According to PET-OMAD-S (machine-learned potential), anti-Ruddlesden-Popper Ca4Sb2O (I4/mmm) (remark: without LO-TO splitting) has a maximum zone-center phonon frequency (no LO-TO splitting) of 346 cm^-1. According to PBE, Cr (Im-3m, no. 229) has a V/N of 11.6 Å^3/atom. In the lab, Cr (Im-3m) shows a volume of 11.99 Å³/atom (diffraction). According to PBEsol, Ga<sub>2</sub>InLuO<sub>6</sub> (R3, no. 146) ((0001) plane strained biaxially by +1.6%) has a strain energy of 6.238 meV/atom and an average of the two in-plane principal stresses (tension taken as positive) of 5.688 GPa. According to r2SCAN, Ag2GeO3 (Pmmn) (remark: without LO-TO splitting) has a maximum zone-center phonon frequency (no LO-TO splitting) of 849 cm^-1. At the r2SCAN level, CGe<sub>4</sub>Pb<sub>2</sub>Si<sub>3</sub> (R3m, no. 160) (remark: doubtful: it includes the strain energy of another functional's geometry) shows an enthalpy of formation of 0.50 eV per atom. At the PBEsol level, L10 NiFe (P4/mmm) shows a longitudinal acoustic velocity (polycrystalline average) of 6.197 km/s, a polycrystalline shear wave velocity of 3.384 km/s and a Debye temperature Θ<sub>D</sub> from the average sound velocity of 508.9 K. In the lab, NiFe (alloy, Fm-3m) shows a Debye temperature of 419 K (from elastic constants, from low-temperature single-crystal elastic constants). According to PBEsol, Ag<sub>3</sub>Au (Cmmm, no. 65) (in the unit cell of Ag<sub>3</sub>In) has a density of states within about 0.2 eV of the Fermi energy of 0.288 states/eV per atom. At the LDA level, Pb5SSeTe3 (I4mm) shows a m<sub>e</sub>* of 0.14 m₀.